Simulation summary

Bi2 Li2 Sr1 (P4/nmm, no. 129) by r2SCAN+rVV10 => magnetic moment per atom 0.0 μB/atom
Na4BaAs2 (R-3m) by HSE06 => calculated E_g^dir 1.28 eV
L12 Pt₃Ge (Pm3̄m, no. 221) by r²SCAN => volume 15 Å3/atom
Al3 Ga1 Ti2 Zn2 (Cmmm, no. 65) by r²SCAN => formation energy -0.4 eV per atom
Co1 Cu1 Eu2 O6 (C2/m, no. 12) by r2SCAN+U => maximum on-site magnetic moment 6.05 Bohr magnetons, saturation magnetization 1.47 T, abs((N_↑ − N_↓)/(N_↑ + N_↓)) at E_F 88 %, ferromagnetic stabilization energy relative to the lowest competing magnetic order 8 meV per magnetic atom
La2 O12 W3 (C2/c, no. 15), pH: 7 by a Pourbaix diagram (r2SCAN, with tabulated energies of ions and oxides) => Pourbaix decomposition energy at pH 7 and 1.23 V 0.02 eV per atom, atomic fraction lost to dissolution or gas evolution at pH 7 and 1.23 V (excluding O and H) 100 %, volume of oxygen-bearing solid decomposition products relative to the original volume at 1.23 V and pH 7 0.0
B2 In1 Ti2 (P6̄m2, no. 187) by r2SCAN+rVV10, for the best-conducting or the mean polarisation => first plasmon energy E_p (best-conducting or mean polarisation) 18.34 eV
K2 O1 Rb6 (I4/mmm, no. 139) by r2SCAN+rVV10 => volume 68 Å3/atom
Ca1 H6 Rb1 Rh1 (R3m, no. 160) by r²SCAN => density 2.94 g/cm3, formation energy with respect to competing phases 20 meV per atom, cohesion energy 2.97 eV per atom
Li1 P2 Sn2 (R3̄m, no. 166) by isotropic Eliashberg theory in PBEsol => superconducting transition temperature from isotropic Eliashberg theory 1.5 K
Ti₂AlC MAX phase by r2SCAN, from the optical spectrum => intraband plasma energy ħω_p 3.96 eV
Ga1 La1 O3 (Imma, no. 74) by HSE06 => calculated band gap 5.2 eV; vs experiment: Ga1 La1 O3 (Pnma): band gap = 4.4 eV
Ca1 Ga2 Pd1 (Cmcm, no. 63) by r²SCAN => ρ_ph(300 K) along the best-conducting direction (r2SCAN) 19.29 micro-ohm cm, maximum-to-minimum directional resistivity ratio from the r²SCAN functional 1.53, phonon contribution to the resistivity at 77 K (Ziman formula, r2SCAN meta-GGA) 4.63 micro-ohm cm, temperature coefficient of the phonon-limited resistivity at 300 K in r2SCAN 0.348 % per K, Drude relaxation time at 300 K (r2SCAN) 7.4 fs, ħω_p (r²SCAN) 5.32 eV
Ag1 C2 O2 (C2/m, no. 12) by r²SCAN => density 4.19 g/cm3, formation energy with respect to competing phases 438 meV per atom, cohesion energy 5.14 eV per atom
Ba1 Mg4 Si2 (P4₂/mnm, no. 136) by r2SCAN+rVV10 => formation energy -0.3 eV per atom
ThSi2 (I41/amd) by r²SCAN => width of the energy window where the principal components of Re ε differ in sign 0.00 eV, CIELAB chroma 8, CIELAB lightness 83, a* (+ red, − green) 4, b* value 7, smallest principal value of ħω_p 5.50 eV
B2 Mo5 Si1 (I4/mcm, no. 140) by r2SCAN, from the optical spectrum => intraband plasma energy ħω_p 4.79 eV
Li2 Lu1 N1 O1 (P3m1, no. 156) by DD-r2SCANH with spin-orbit coupling => bandgap difference (lowest direct − fundamental, DD-r2SCANH) 0.54 eV
In1 La2 Th1 (P4/mmm, no. 123) by PBEsol => magnetic moment per atom 0.0 μB/atom
C1 F2 Si1 (P3m1, no. 156) by r²SCAN => density 2.52 g/cm3, formation energy with respect to competing phases 750 meV per atom, cohesion energy 4.95 eV per atom
Hf2CuGaSb2 (P-4m2) by r2SCAN+rVV10 => density 9.91 g/cm3, formation energy with respect to competing phases 276 meV per atom, cohesion energy 4.58 eV per atom, total density of states (TDOS) at E_F 0.58 per eV per atom
ZrCuGe (I4/mmm) by PBEsol => ρ(300 K) for 8 nm × 8 nm wire 30.8 micro-ohm cm
Be2HfF8 (I-4), temperature: 300 by Boltzmann equation in PET-MAD, on a structure that the potential relaxed and DFT didn't => coherence fraction κ_C/κ_L at 300 K (MLIP, BTE) 4 %, relative contribution of four-phonon processes to the scattering of heat-carrying modes at 300 K, from the Boltzmann transport equation with a machine-learned potential 5 %, phonon mean free path at 50% cumulative lattice thermal conductivity at 300 K (BTE, machine-learning potential) 57.7 nm
beta-TeI (C2/m, no. 12) by r²SCAN => main component V_zz of the iodine EFG tensor 99.64 10²¹ V/m², η_Q(I) 0.01, highest ¹²⁷I nuclear quadrupole resonance (NQR) frequency 497.2 MHz